compound; symmetry; system; functional; remark; result; lab value
tetragonal MnPdF₄; I4/mcm; -; PBE+U; -; "unit-cell parameter a 5.389 Å; c lattice constant 10.54 Å"; -
monoclinic LaLuO₃; C2/m; uniaxially strained by +0.75% along [010]; DFT-PBE; -; "unit-cell parameter a 13.38 Å; lattice parameter b 3.869 Å; c lattice constant 6.412 Å; mass density 8.076 g/cm³; nearest-neighbor distance averaged over all atoms 2.252 Å; shortest Lu nearest-neighbour distance 2.106 Å"; -
InGa2N3; P3m1; -2.4% uniaxial strain along [1-100]; DFT-PBEsol; -; "unit-cell parameter a 3.240 Å; c lattice constant 8.159 Å; mass density 6.526 g/cm³; nearest-neighbor distance averaged over all atoms 1.962 Å; shortest N nearest-neighbour distance 1.914 Å; first-shell N bond distance (max.) 2.163 Å"; -
hexagonal NiMoP₂; P6₃/mmc; uniaxially strained by +2.4% along [0001]; DFT-PBE; -; "unit-cell parameter a 3.324 Å; c lattice constant 11.44 Å; mass density 6.572 g/cm³; nearest-neighbor distance averaged over all atoms 2.356 Å; shortest P nearest-neighbour distance 2.317 Å; first-shell P bond distance (max.) 2.474 Å"; -
tetragonal Pb₂FeNbO₆; P4/mmm; uniaxially strained by -1% along [001]; DFT-PBE; not the ground state; "unit-cell parameter a 3.997 Å; c lattice constant 8.121 Å; mass density 8.437 g/cm³; nearest-neighbor distance averaged over all atoms 2.129 Å; shortest Fe nearest-neighbour distance 1.998 Å; first-shell Fe bond distance (max.) 2.078 Å"; unstrained PbNb0.5Fe0.5O3 (alloy, rhombohedral perovskite, R3m): density 8.47 g/cm³ (ceramic, 298 K, X-ray density, X-ray diffraction)
trigonal Hf₂NbN₃; P3̄m1; uniaxially strained by +1.5% along [0001]; DFT-PBEsol; -; "unit-cell parameter a 3.140 Å; c lattice constant 7.807 Å; mass density 12.26 g/cm³; nearest-neighbor distance averaged over all atoms 2.217 Å; shortest Nb nearest-neighbour distance 2.236 Å; first-shell Nb bond distance (max.) 2.236 Å"; -
monoclinic InAlO₃; Cm; ε_biax = +2% in the (010) plane; DFT-PBE; -; "unit-cell parameter a 12.55 Å; lattice parameter b 3.152 Å; c lattice constant 6.087 Å; mass density 5.273 g/cm³; nearest-neighbor distance averaged over all atoms 1.927 Å; shortest O nearest-neighbour distance 1.828 Å"; -
orthorhombic WMo₂ReS₈; Pmm2; -; rev-vdW-DF2; -; "unit-cell parameter a 3.155 Å; lattice parameter b 12.33 Å; c lattice constant 5.490 Å; mass density 6.362 g/cm³; nearest-neighbor distance averaged over all atoms 2.403 Å; shortest W nearest-neighbour distance 2.410 Å"; -
rhombohedral HfZr₂NbN₄; R3m; uniaxially strained by -0.75% along [0001]; DFT-PBEsol; -; "unit-cell parameter a 3.188 Å; c lattice constant 30.86 Å; mass density 9.354 g/cm³; nearest-neighbor distance averaged over all atoms 2.232 Å; shortest Nb nearest-neighbour distance 2.212 Å; first-shell Nb bond distance (max.) 2.240 Å"; -
trigonal InGaPSb; P3m1; at 6 GPa; DFT-PBEsol; -; "unit-cell parameter a 4.100 Å; c lattice constant 6.772 Å; mass density 5.681 g/cm³; nearest-neighbor distance averaged over all atoms 2.415 Å; shortest In nearest-neighbour distance 2.499 Å; first-shell In bond distance (max.) 2.730 Å"; -
orthorhombic TiPdSi₂; Pmn2₁; -; DFT-PBEsol; -; "unit-cell parameter a 3.911 Å; lattice parameter b 5.724 Å; c lattice constant 5.042 Å; mass density 6.194 g/cm³; nearest-neighbor distance averaged over all atoms 2.529 Å; shortest Si nearest-neighbour distance 2.508 Å"; -
Hf3S4Se2; Cm; -0.5% biaxial strain in the (010) plane; PBE+D3(BJ); -; "unit-cell parameter a 13.28 Å; lattice parameter b 3.644 Å; c lattice constant 8.571 Å; mass density 6.808 g/cm³; nearest-neighbor distance averaged over all atoms 2.555 Å; shortest S nearest-neighbour distance 2.517 Å"; -
orthorhombic Y₃TaO₇; Cmcm; ε_biax = -2% in the (001) plane; DFT-PBE; -; "unit-cell parameter a 7.305 Å; lattice parameter b 10.34 Å; c lattice constant 7.621 Å; mass density 6.459 g/cm³; nearest-neighbor distance averaged over all atoms 2.088 Å; shortest Y nearest-neighbour distance 2.177 Å"; -
Ba2Si3Ge; Imm2; -1.5% uniaxial strain along [010]; DFT-PBEsol; -; "unit-cell parameter a 4.594 Å; lattice parameter b 4.644 Å; c lattice constant 14.23 Å; mass density 4.721 g/cm³; nearest-neighbor distance averaged over all atoms 2.679 Å; shortest Si nearest-neighbour distance 2.335 Å"; -
monoclinic Ta₂Mo₂SeTe₇; Pm; ε_biax = +1.5% in the (001) plane; r2SCAN+rVV10; -; "unit-cell parameter a 6.497 Å; lattice parameter b 3.566 Å; c lattice constant 13.48 Å; mass density 8.129 g/cm³; nearest-neighbor distance averaged over all atoms 2.729 Å; shortest Te nearest-neighbour distance 2.693 Å"; -
tetragonal Lu₂ScInN₄; I4̄m2; -; DFT-PBEsol; -; "unit-cell parameter a 4.647 Å; c lattice constant 9.266 Å; mass density 9.388 g/cm³; nearest-neighbor distance averaged over all atoms 2.283 Å; shortest Sc nearest-neighbour distance 2.261 Å; first-shell Sc bond distance (max.) 2.324 Å"; -
tetragonal CsSn₂Cl₅; I4/mcm; ε_biax = +1% in the (001) plane; DFT-PBE; -; "unit-cell parameter a 8.311 Å; c lattice constant 15.45 Å; mass density 3.409 g/cm³; nearest-neighbor distance averaged over all atoms 2.784 Å; shortest Cs nearest-neighbour distance 3.690 Å; first-shell Cs bond distance (max.) 3.862 Å"; unstrained CsSn2Cl5 (I4/mcm): a = 8.153, c = 14.882 Å (diffraction)
rhombohedral Mn₂SSe; R3̄m; spin polarisation off; DFT-PBE; -; "unit-cell parameter a 3.437 Å; c lattice constant 16.51 Å; mass density 6.517 g/cm³; nearest-neighbor distance averaged over all atoms 2.313 Å"; -
hexagonal Cu₂ScAlO₄; P6̄m2; ε_biax = +3% in the (112̄0) plane; DFT-PBEsol; -; "unit-cell parameter a 3.081 Å; c lattice constant 23.41 Å; mass density 4.662 g/cm³; nearest-neighbor distance averaged over all atoms 1.918 Å; shortest Sc nearest-neighbour distance 2.080 Å; first-shell Sc bond distance (max.) 2.105 Å"; -
orthorhombic BaPbZr₂O₆; Pmm2; ε_biax = +1.5% in the (010) plane; DFT-PBE; -; "unit-cell parameter a 4.268 Å; lattice parameter b 8.325 Å; c lattice constant 4.312 Å; mass density 6.753 g/cm³; nearest-neighbor distance averaged over all atoms 2.190 Å; shortest Ba nearest-neighbour distance 2.880 Å"; -
orthorhombic SnGeSeTe; Pmn2₁; uniaxially strained by +1.5% along [100]; rev-vdW-DF2; -; "unit-cell parameter a 4.216 Å; lattice parameter b 11.43 Å; c lattice constant 4.661 Å; mass density 5.884 g/cm³; nearest-neighbor distance averaged over all atoms 2.776 Å; shortest Sn nearest-neighbour distance 2.976 Å"; -
orthorhombic Fe₃Co₃Pb₂C₂; Pmmm; -; DFT-PBEsol; -; "unit-cell parameter a 3.847 Å; lattice parameter b 3.864 Å; c lattice constant 7.732 Å; mass density 11.31 g/cm³; nearest-neighbor distance averaged over all atoms 2.087 Å"; -
tetragonal MgCu₂; I4/mmm; -; DFT-PBE; -; "unit-cell parameter a 3.122 Å; mass density 5.813 g/cm³; nearest-neighbor distance averaged over all atoms 2.596 Å; shortest Cu nearest-neighbour distance 2.530 Å"; MgCu2 (Fd-3m): density 5.7924 g/cm³ (single crystal, 200 K)
orthorhombic CuIn₂; Amm2; at 1.5 GPa; DFT-PBEsol; -; "unit-cell parameter a 4.187 Å; lattice parameter b 3.043 Å; c lattice constant 19.71 Å; mass density 7.756 g/cm³; nearest-neighbor distance averaged over all atoms 2.725 Å; shortest In nearest-neighbour distance 2.594 Å"; -